Calculated properties

[r²SCAN] monoclinic TlAg3Se2 (C2/m, No. 12): lattice constant a = 16.49 Å, lattice constant b = 4.330 Å, lattice constant c = 8.863 Å, density = 7.931 g/cm³, mean distance to the nearest neighbour = 2.748 Å, β of the conventional cell = 114.8 °
[GGA-PBEsol] Li4ZrTiSi2O10 (P4mm): lattice constant a = 6.590 Å, lattice constant c = 4.352 Å, density = 3.365 g/cm³, mean distance to the nearest neighbour = 1.770 Å, shortest distance from Ti to its first shell of neighbours = 1.704 Å, longest distance from Ti to its first shell of neighbours = 1.704 Å
[GGA-PBEsol] rhombohedral ordered CdS0.5Se0.5 (R3m, No. 160), +1% equibiaxial strain in (0001): lattice constant a = 4.243 Å, lattice constant c = 20.44 Å, density = 5.252 g/cm³, mean distance to the nearest neighbour = 2.554 Å, shortest distance from S to its first shell of neighbours = 2.522 Å, longest distance from S to its first shell of neighbours = 2.558 Å
[GGA-PBEsol] rhombohedral In6AlP5As2 (R3m, No. 160): lattice constant a = 4.152 Å, lattice constant c = 71.34 Å, density = 4.773 g/cm³, mean distance to the nearest neighbour = 2.527 Å, shortest distance from In to its first shell of neighbours = 2.536 Å, longest distance from In to its first shell of neighbours = 2.624 Å
[r²SCAN] monoclinic Hf5ZrN6 (P2/m, No. 10), +2% equibiaxial strain in (001): lattice constant a = 5.655 Å, lattice constant b = 3.260 Å, lattice constant c = 7.720 Å, density = 12.46 g/cm³, mean distance to the nearest neighbour = 2.260 Å, shortest distance from Zr to its first shell of neighbours = 2.327 Å
[r²SCAN] tetragonal PbCdSSe (P4/mmm, No. 123): lattice constant a = 4.103 Å, lattice constant c = 5.920 Å, density = 7.174 g/cm³, mean distance to the nearest neighbour = 2.901 Å
[GGA-PBEsol] orthorhombic Ge2N2O (Cmc2_1, No. 36), -0.5% equibiaxial strain in (001): lattice constant a = 9.299 Å, lattice constant b = 5.756 Å, lattice constant c = 5.133 Å, density = 4.576 g/cm³, mean distance to the nearest neighbour = 1.790 Å, shortest distance from O to its first shell of neighbours = 1.766 Å [observed: Ge2N2O (Cmc21): a = 9.312, b = 5.755, c = 5.105 Å (time-of-flight neutron diffraction, on the paper's own axes)]
[GGA-PBE] NiCu3Al6 (P3m1): lattice constant a = 4.131 Å, lattice constant c = 9.919 Å
[r²SCAN] monoclinic Ta5Pt3Si8 (Pm, No. 6), +2.25% equibiaxial strain in (001): lattice constant a = 6.748 Å, lattice constant b = 3.614 Å, lattice constant c = 10.14 Å, density = 11.56 g/cm³, mean distance to the nearest neighbour = 2.477 Å, shortest distance from Si to its first shell of neighbours = 2.336 Å
[GGA-PBE] orthorhombic NbWO4 (Cmmm, No. 65), [001] axis strained uniaxially by +0.75%: lattice constant a = 7.024 Å, lattice constant b = 7.086 Å, lattice constant c = 2.819 Å, density = 8.065 g/cm³, mean distance to the nearest neighbour = 2.010 Å, shortest distance from W to its first shell of neighbours = 1.973 Å
[rev-vdW-DF2] hexagonal NbWS4 (P-6m2, No. 187): lattice constant a = 3.244 Å, lattice constant c = 12.23 Å, density = 6.035 g/cm³, mean distance to the nearest neighbour = 2.445 Å, shortest distance from W to its first shell of neighbours = 2.431 Å, longest distance from W to its first shell of neighbours = 2.431 Å
[GGA-PBE] rhombohedral Ag6SiMoO8 (R3, No. 146): lattice constant a = 9.316 Å, lattice constant c = 10.10 Å, density = 5.902 g/cm³, mean distance to the nearest neighbour = 1.895 Å, shortest distance from O to its first shell of neighbours = 1.663 Å, longest distance from O to its first shell of neighbours = 1.805 Å
[GGA-PBEsol] Hf2Ta2NbC5 (R-3m), +2% biaxial strain in the (0001) plane: lattice constant a = 3.250 Å, lattice constant c = 38.52 Å, density = 12.32 g/cm³, mean distance to the nearest neighbour = 2.262 Å, shortest distance from Hf to its first shell of neighbours = 2.296 Å, longest distance from Hf to its first shell of neighbours = 2.315 Å
[GGA-PBEsol] W2GeSi3 (C2/m), +1.5% uniaxial strain along [100]: lattice constant a = 9.278 Å, lattice constant b = 9.123 Å, lattice constant c = 4.577 Å, density = 10.42 g/cm³, mean distance to the nearest neighbour = 2.620 Å, shortest distance from W to its first shell of neighbours = 2.610 Å
[PBE+U] triclinic CuV2O4 (P-1, No. 2): lattice constant a = 5.964 Å, lattice constant b = 6.015 Å, lattice constant c = 6.018 Å
[rev-vdW-DF2] trigonal ordered MoSe0.5S1.5 (P3m1, No. 156), +0.8% equibiaxial strain in (0001): lattice constant a = 3.225 Å, lattice constant c = 12.45 Å, density = 5.433 g/cm³, mean distance to the nearest neighbour = 2.438 Å, shortest distance from Mo to its first shell of neighbours = 2.414 Å, longest distance from Mo to its first shell of neighbours = 2.533 Å
[GGA-PBEsol] tetragonal Na3AsSe4 (P-42_1c, No. 114), +2.25% equibiaxial strain in (001): lattice constant a = 7.440 Å, mean distance to the nearest neighbour = 2.594 Å
[LDA] tetragonal Sr2TiSnO6 (P4mm, No. 99), +1.5% equibiaxial strain in (001): lattice constant a = 5.638 Å, lattice constant c = 3.929 Å, density = 5.822 g/cm³, mean distance to the nearest neighbour = 2.091 Å, shortest distance from Sn to its first shell of neighbours = 1.960 Å, longest distance from Sn to its first shell of neighbours = 2.040 Å
[r²SCAN] tetragonal Ba2SrPbHf4O12 (I4/mmm, No. 139): lattice constant a = 5.852 Å, lattice constant c = 16.55 Å, density = 8.646 g/cm³, mean distance to the nearest neighbour = 2.233 Å, shortest distance from Ba to its first shell of neighbours = 2.926 Å, longest distance from Ba to its first shell of neighbours = 2.956 Å
[r2SCAN+D3(BJ)] HfZr2SnS8 (Cm): lattice constant a = 13.33 Å, lattice constant b = 3.650 Å, lattice constant c = 12.71 Å, density = 4.476 g/cm³, mean distance to the nearest neighbour = 2.542 Å, β of the conventional cell = 118.0 °
[GGA-PBE] rhombohedral InGaMgO4 (R3m, No. 160): lattice constant a = 3.384 Å, lattice constant c = 25.58 Å, density = 5.359 g/cm³, mean distance to the nearest neighbour = 2.011 Å
[GGA-PBEsol] trigonal InGa2PAs2 (P3m1, No. 156): lattice constant a = 4.045 Å, lattice constant c = 9.980 Å, density = 5.109 g/cm³, mean distance to the nearest neighbour = 2.438 Å
[GGA-PBEsol] tetragonal hafnium oxide (HfO2) (P4_2/nmc, No. 137), -0.8% equibiaxial strain in (001): lattice constant a = 3.524 Å, lattice constant c = 5.149 Å, density = 10.93 g/cm³, mean distance to the nearest neighbour = 2.049 Å, shortest distance from Hf to its first shell of neighbours = 2.049 Å, longest distance from Hf to its first shell of neighbours = 2.049 Å [observed: unstrained HfO2 (phase not stated): density 10.108 g/cm³ (X-ray diffraction)]
[GGA-PBEsol] orthorhombic manganese selenide (MnSe) (Cmc2_1, No. 36), [010] axis strained uniaxially by -1%: lattice constant a = 4.070 Å, lattice constant b = 6.753 Å, lattice constant c = 6.702 Å, density = 4.828 g/cm³, mean distance to the nearest neighbour = 2.455 Å, shortest distance from Se to its first shell of neighbours = 2.455 Å [observed: unstrained MnSe (Fm-3m): density 5.45 g/cm³]
[PBE+D3(BJ)] trigonal VPt3Se8 (P-3m1, No. 164), [1-100] axis strained uniaxially by -1%: lattice constant a = 7.370 Å, lattice constant c = 5.048 Å, density = 8.809 g/cm³, mean distance to the nearest neighbour = 2.513 Å, shortest distance from Pt to its first shell of neighbours = 2.499 Å, longest distance from Pt to its first shell of neighbours = 2.533 Å
[GGA-PBEsol] dolomite-type BaB2TiO6, [0001] axis strained uniaxially by +1%: lattice constant a = 5.018 Å, lattice constant c = 16.47 Å, density = 4.201 g/cm³, mean distance to the nearest neighbour = 1.571 Å, shortest distance from O to its first shell of neighbours = 1.376 Å, longest distance from O to its first shell of neighbours = 1.376 Å [observed: unstrained BaB2TiO6 (R-3): a = 5.026, c = 16.397 Å (single crystal, single-crystal X-ray diffraction)]
[GGA-PBE] HfIr3Rh3As4 (Amm2), -1% biaxial strain in the (100) plane: lattice constant a = 3.785 Å, lattice constant b = 7.241 Å, lattice constant c = 12.68 Å, density = 13.03 g/cm³, mean distance to the nearest neighbour = 2.467 Å, shortest distance from Ir to its first shell of neighbours = 2.380 Å
[GGA-PBEsol] tetragonal TiCo2Al (P4/mmm, No. 123), [001] axis strained uniaxially by -0.8%: lattice constant a = 2.938 Å, lattice constant c = 5.564 Å, density = 6.663 g/cm³, mean distance to the nearest neighbour = 2.499 Å, shortest distance from Ti to its first shell of neighbours = 2.497 Å, longest distance from Ti to its first shell of neighbours = 2.938 Å
[GGA-PBEsol] tetragonal Ba2La2MnO6 (I4/mmm, No. 139): lattice constant a = 3.779 Å, lattice constant c = 25.30 Å, density = 6.464 g/cm³, mean distance to the nearest neighbour = 2.262 Å, shortest distance from Mn to its first shell of neighbours = 1.890 Å, longest distance from Mn to its first shell of neighbours = 1.890 Å
[r²SCAN] trigonal SnSi2CGe2 (P3m1, No. 156), +2% equibiaxial strain in (0001): lattice constant a = 3.876 Å, lattice constant c = 9.279 Å, density = 4.568 g/cm³, mean distance to the nearest neighbour = 2.213 Å, shortest distance from Ge to its first shell of neighbours = 2.381 Å, longest distance from Ge to its first shell of neighbours = 2.648 Å
[LDA] layered Li2MnO3 (C2/m, No. 12), at 9 GPa: lattice constant a = 4.743 Å, lattice constant b = 8.207 Å, lattice constant c = 4.790 Å, density = 4.411 g/cm³, mean distance to the nearest neighbour = 1.893 Å, shortest distance from Mn to its first shell of neighbours = 1.859 Å [observed: Li2MnO3 (monoclinic C/2m, C2/m) at ambient pressure: density 3.868 g/cm³ (powder, pycnometry); Li2MnO3 (monoclinic layered, C2/m): a = 4.926, b = 8.512, c = 5.022 Å (powder XRD, on the paper's own axes)]
[GGA-PBE] monoclinic ordered Ba0.25Sr0.75Pb (Cm, No. 8), -0.5% equibiaxial strain in (001): lattice constant a = 10.32 Å, lattice constant b = 9.431 Å, lattice constant c = 6.824 Å, density = 6.638 g/cm³, mean distance to the nearest neighbour = 3.342 Å, shortest distance from Pb to its first shell of neighbours = 3.138 Å